Calculated properties

Formula & Space group & System & Method & Theoretical E_gap [eV] & experiment \\
\hline
cotunnite Cl₂Pb (001) & - & thickness t = 5.0 Å & GW (G₀W₀@r²SCAN) & 4.91 & Cl2Pb (Pnma): band gap 4.86 eV (probably a direct gap, at an unstated temperature, from optical spectra, on microcrystals embedded in NaCl) \\
ZrCoPt₂ intermetallic & - & (100)-oriented film, ~8 Å thick ({110} of the parent tetragonal lattice), outermost Co replaced by Ni & HSE & 0.00 & - \\
rocksalt SeSn & Fm3̄m & - & optB88-vdW & 0.00 & SeSn (Pnma): band gap 0.9 eV (approximate) \\
Zn2Ga3Al3 & C2/m & - & GGA-PBEsol & 0.00 & - \\
Bi₂SSe₂ (001) & Pnma & thickness t = 11.5 Å & HISS & 2.02 & - \\
zirconium molybdenum boride Zr₂MoB₆ & P6/mmm & - & r²SCAN & 0.00 & - \\
As₅Ga₆Sb & P31m & - & HSE06@PBE & 0.84 & - \\
ZrNbGa intermetallic & I4/mmm & (100) facet, thickness t = 9.6 Å & v2-sregTM & 0.00 & - \\
gallium aluminum nitride GaAl₂N₃ & I4̄m2 & (100) facet, thickness t = 6.3 Å & HSE & 3.40 & GaAl2N3 (alloy, P63mc): band gap 4.87 eV (film, optical transmittance and reflectance) \\
BaLa₃ intermetallic & - & (112̄0)-oriented film, film thickness ~11 Å & HSE & 0.00 & - \\
Hf3Nb2C3N2 & I4/mmm & (110) surface, 9.0 Å film & HSEsol & 0.00 & - \\
TiMoSi4 & C2/m & (100) surface, 13.5 Å film & r²SCAN & 0.00 & - \\
Hf2ZrTiGe4O16 & Pmm2 & - & M08-HX & 7.15 & - \\
SSeW & Pmma & atomically thin sheet, layer count 2 & HSE06+D3(BJ) & 1.81 & SSeW (P3m1): optical gap 1.9 eV (film, 1 layer, 0 K, photoluminescence) \\
Pt₃S₄Se₄Sn & Cm & atomically thin sheet, layer count 2 & HSE06+D3(BJ) & 1.29 & - \\
nickel tungsten phosphide NiWP₂ & P6₃/mmc & (101̄0) facet, thickness t = 11.5 Å & r²SCAN & 0.00 & - \\